First-principles data

1. Cl6CoRh (R-3), pressure: 6 GPa: r²SCAN (remark: doubtful: the run may have ended in a false, metastable or unconverged electronic or spin state) unit cell dimension a 5.721 Å, c-axis lattice parameter 15.50 Å, calculated density 4.246 g/cm³, ⟨d_NN⟩ 2.311 Å, shortest Co–neighbor distance in the first coordination shell 2.334 Å, longest Co–X distance (X = first-shell neighbor) 2.334 Å
2. Cu4MgMnZn2 (P4/mmm): PBEsol formation enthalpy -0.02 eV per atom
3. NiSeTe (P213): PET-OMat-S (machine-learned potential) VRH shear modulus G 34.41 GPa, aggregate Young's modulus Y (VRH) 90.06 GPa, single-crystal elastic constant C11 131.4 GPa, single-crystal elastic constant C12 51.86 GPa, single-crystal elastic constant C44 31.23 GPa, Poisson's ratio ν_H in the Hill approximation 0.308
4. Ag5Sc (C2/m): HSEsol electronic density of states near the Fermi level (within about 0.2 eV) 0.369 states/eV per atom
5. FeNi14Pt (Amm2), biaxially strained by -0.75% in the (100) plane: HSE06 calculated band gap E_g 0.00 eV
6. 2H-S2Ta: TM (remark: doubtful: it includes the strain energy of another functional's geometry) formation enthalpy -1.16 eV per atom [observed: formation enthalpy -354 kJ/mol, or -1.223 eV/atom (powder, Kubaschewski's thermochemical tables)]
7. CCa6Mg2N (P4/mmm), pressure: 0.5 GPa: PBEsol atomic volume 25.1 A^3/atom
8. gamma′-AlNi3: r²SCAN electronic density of states near the Fermi level (within about 0.2 eV) 0.584 states/eV per atom, mean Fermi speed 3.102 10⁵ m/s, spin polarisation in the vicinity of the Fermi level -63.89 %, VRH shear modulus G 99.81 GPa, aggregate Young's modulus Y (VRH) 256.9 GPa, single-crystal elastic constant C11 272.9 GPa [observed: shear modulus 77.8 GPa (L1_2), Young's modulus 203.1 GPa (cubic L12, ceramic, 300 K), C11 223 GPa (single crystal, 300 K)]
9. S8Zr5 (R-3m): MACE-MPA-0 (machine-learned potential) bulk modulus B_0 66 GPa
10. Ge2NSc4 (I4/mmm): PBEsol calculated band gap E_g 0.00 eV
11. Co2Pt (P-3m1), +2% biaxial strain in the (0001) plane: PBEsol (remark: doubtful) MCA energy (positive for easy-axis anisotropy) 0.024 meV/atom, MAE per unit volume (positive for easy-axis anisotropy) 0.300 MJ/m³
12. CuScTe2 (R-3m): PBEsol (remark: without LO-TO splitting) highest-frequency Γ mode without LO–TO splitting 221 cm-1
13. GeRuTa (P-6m2): WC atomic volume 15.3 A^3/atom
14. In6NP2Sn6 (C2/m): PBEsol formation enthalpy 0.07 eV per atom
15. CoGaHfPd (F-43m): rMS-RPBEl atomic volume 15.2 A^3/atom
16. BaClPPb (R3m): optB88-vdW bulk modulus B_0 29 GPa
17. TeV (Cmcm): PBEsol net spin moment 0.00 Bohr magnetons per atom
18. KLaO6Ru2 (C2/m): r²SCAN (remark: doubtful) hole conductivity effective mass (directional harmonic mean) 3.281 mₑ
19. Sc3As2Se (P63/mmc), -3% uniaxial strain along [0001]: vdW-DF-cx electronic density of states near the Fermi level (within about 0.4 eV) 0.309 states/eV per atom
20. ScRu2P2 (I4/mmm): PBEsol atomic volume 14.5 A^3/atom
21. AuV (P4/mmm), +3% strain applied along the [001] axis: PBEsol+DMFT largest local d moment surviving at long times in the paramagnet 0.975 Bohr magnetons, largest instantaneous d-shell magnetic moment 2.214 Bohr magnetons, quasiparticle mass renormalisation 1.899
22. Ir5Ni (Cmmm), fixed Ir5Pt cell: r²SCAN electronic density of states near the Fermi level (within about 0.2 eV) 1.332 states/eV per atom
23. BiO4Ta (P2/c), fixed InTaO4 cell: HSE06 m_e* 0.85 mₑ
24. tetragonal O7Ru2Sr3: r²SCAN (remark: doubtful: two programs disagree under PBEsol) maximum local spin moment 1.429 Bohr magnetons